Calculations on NaLiH2 in P4/mmm with DFT (PBEsol) (remark: doubtful) yield a static dielectric constant of 88.7.
Calculations on a two-dimensional (2D) nanosheet of AlGa5Te5Se with PBEsol+D3 yield a computed band gap of 1.48 eV.
With optB88-vdW, we obtain for HfVS4 in P2/m, monoclinic a density of states within about 0.2 eV of the Fermi level of 0.474 states/eV per atom, a spin polarisation near the Fermi level of 84.78 % and a largest spin moment on one atom of 1.028 μB.
With DFT (PBEsol), we obtain for a Ga-for-Pb substitution (Ga_Pb) (next to 2 Se and 4 Te) in Pb2Sn4Se3Te3 in P2/m, monoclinic (substitution level 1/4) a computed gap between filled and empty levels of 0.000 eV.
Calculations on a P-for-O substitution (P_O) (4-fold site) in Mn2V2O7 (manganese pyrovanadate) in C2/m, monoclinic (substitution level 1/21) with DFT-LDA yield a net spin moment of the cell of 29 μB and a largest spin moment on one atom of 4.486 μB.
With DFT-LDA, we obtain for Janus SnSSe in P3m1, trigonal a computed band gap of 0.58 eV. Experimentally, SnSSe (alloy, P-3m1) has a band gap of 1.59 eV (nanostructure, diffuse reflectance).
With r2SCAN+D3(BJ), we obtain for Ag4Br3Cl in P-43m, cubic a volume of 28.9 Å³/atom.
With vdW-DF-C09, we obtain for a Cl-for-S substitution (Cl_S) (next to 3 Ta) in TaWS4 in P-6m2, hexagonal (Cl doping level: 6.25%) a density of states within about 0.4 eV of the Fermi level of 0.248 states/eV per atom.
Calculations on V6GeSi in Pm-3, cubic with PW91 (remark: doubtful) yield a density of states within about 0.4 eV of the Fermi level of 1.152 states/eV per atom.
Calculations on Bi2ScSbSe2Te4 in Pm with SevenNet-0+D3(BJ) (machine-learned potential) yield a bulk modulus of 37 GPa.
Calculations on a (11-20)-oriented slab of AlN (aluminum nitride) (thickness of about 11 Å, with substitution of the outermost Al by In) with HSE06@PBE yield a computed band gap of 2.20 eV.
With DFT (PBEsol), we obtain for zinc-blende GaSb in F-43m a volume of 28.6 Å³/atom.
With AM05, we obtain for a Sn-for-Sb substitution (Sn_Sb) (site 1 of 2) in a sheet of Bi2Sb4Se3Te6 (Sn doping level: 25%) a work function of 4.87 eV.
Calculations on Ti3Zr2N5 in C2/m, monoclinic with PET-OMat-S (machine-learned potential) yield a formation energy of -1.74 eV/atom.
With PBE+D3, we obtain for Li4ZnCdCl8 in F-43m, cubic a transverse speed of sound in a polycrystal of 2.047 km/s and an elastic Debye temperature of 249.7 K.
Calculations on HfTiV2O8 in C222, orthorhombic with DFT (PBEsol) yield a density of states within about 0.4 eV of the Fermi level of 0.430 states/eV per atom, a spin polarisation near the Fermi level of 89.24 % and a largest spin moment on one atom of 0.956 μB.
Calculations on a neutral Al-on-Ga antisite defect (Al_Ga) in AlGaN2 in P3m1, trigonal (36-atom cell, chemical potentials of the pure elements) with DFT (r2SCAN) (remark: doubtful: it includes the strain energy of another functional's geometry) yield a formation energy of -2.11 eV.
Calculations on Ni2GeSi in Pmc21, orthorhombic with DFT (PBE) (remark: doubtful: it includes the strain energy of another functional's geometry) yield a formation energy of -0.38 eV/atom.
Calculations on a Pb-for-Al substitution (Pb_Al) in T2-MgAl2C2 (substitution level 1/12) with SevenNet-0+D3(BJ) (machine-learned potential) yield a substitution energy of 4.33 eV.
With DFT (PBE), we obtain for Sn substituting for P in In2PAs in R-3m (1 in 7) a lattice constant a of 4.057 Å, a lattice constant c of 19.47 Å, a mean distance from the doped site to its 6 nearest neighbours of 3.092 Å and a change in volume per atom of 2.747 %.
With DFT-LDA, we obtain for NaLiNb2O6 in R3, rhombohedral a formation energy of -2.86 eV/atom.
With HSE06@PBE, we obtain for Zn2HfO4 in Fd-3m a computed widest gap near the Fermi level of 4.333 eV and a computed gap between filled and empty levels of 4.333 eV.
Calculations on LaCo2B2 in I4/mmm, tetragonal with DFT (r2SCAN) yield a density of states within about 0.2 eV of the Fermi level of 0.393 states/eV per atom.
With DFT (PBEsol), we obtain for HgTe (mercury telluride) in F-43m, cubic a volume of 34.6 Å³/atom. As measured, it has a volume of 33.50 Å³/atom (diffraction).